First-principles data

MS-PBEl gives a neutral H interstitial in ordered In0.125Ga0.625Al0.25N (C222, no. 21) (32-atom cell, from the pure elements) (remark: doubtful: it includes the strain energy of another functional's geometry) a formation energy of 2.95 eV.
WC predicts that Zn4NiRh3 (P4/mmm, no. 123) has a N(E) within ~0.4 eV of E_F of 0.642 states/eV per atom.
hybrid DFT (HSE06) gives Sn at the P position in LiPVO4F (P-1, no. 2) (1 in 4) a calculated energy gap between occupied and unoccupied states of 2.525 eV, a net μ_spin per cell of 7 μB and a largest single-site spin moment (m_max) of 1.633 μB.
hybrid DFT (HSE06) predicts that Ga5Ba (P6/mmm, no. 191) has a calculated band gap E_g of 0.00 eV.
HISS gives Fe substituting for Mo in α-MoO3 (Pnma) (12.5% Fe) a calculated largest energy gap near the Fermi level of 3.131 eV, a calculated energy gap between occupied and unoccupied states of 3.131 eV, a net μ_spin per cell of 2 μB and a largest single-site spin moment (m_max) of 1.870 μB. Measurements on undoped MoO3 (Pnma) find a band gap of 2.8 eV (powder, diffuse reflectance).
DFT (r2SCAN) gives In at the Zn position (site 3 of 3) in ordered Mg0.375Cd0.25Zn0.375O (Pm, no. 6) (1 in 6) a unit-cell edge length a of 5.774 Å, a b lattice parameter of 3.343 Å, a cell length c of 10.85 Å, a ⟨d_NN⟩ (dopant site, 4-fold coordination) of 2.078 Å and a change in average atomic volume of 1.943 %.
DFT (LDA) gives cubic palladium diselenide(001) (6.2 Å film) a work function of 5.42 eV. Experimentally, PdSe2 (puckered pentagonal layered, Pbca) has a work function of 4.88 eV (film, 20 layers, Kelvin probe force microscopy).
DFT (r2SCAN) predicts that La2YScO6 (P21/c) has a direction-averaged hole mass m_h (harmonic mean) of 1.871 m_e.
HISS gives a sheet of BSe (R3m) (2 layers) an ionization energy of 6.35 eV.
DFT (r2SCAN) predicts that Cu2AgLa8 (C2/m, no. 12) has a unit-cell edge length a of 18.88 Å, a b lattice parameter of 5.278 Å, a cell length c of 7.131 Å, a density of 6.622 g/cm3, an average nearest-neighbor distance ⟨d_NN⟩ of 2.968 Å and an angle β between the conventional lattice vectors a and c of 108.2 degrees.
DFT (PBEsol) predicts that the (11-20) surface of Pt2PdNi4 (R3m) (4.0 Å film) has a surface formation energy of 2.30 J/m^2.
DFT (r2SCAN) predicts that Al substituting for Ge in CuTiGe (I4/mmm) (1 in 18) has a N(E) within ~0.4 eV of E_F of 0.424 states/eV per atom.
r²SCAN+D3(BJ) predicts that a neutral Rb vacancy in AgRbF2 (R-3m, no. 166) (28-atom cell) has a net μ_spin per cell of 1 μB and a largest single-site spin moment (m_max) of 0.104 μB.
TASK gives the (0001) surface of Ni2Sn3 (P63/mmc) (18.5 Å film) a work function of 3.80 eV.
r²SCAN+D3(BJ)-ATM gives Zn at the Cu position in CuRbO (I4/mmm, no. 139) (1 in 12) a substitutional energy of 0.78 eV.
HSEsol predicts that WZrMn2O8 (Cmmm, no. 65) (remark: not the ground state) has a calculated band gap E_g of 2.45 eV.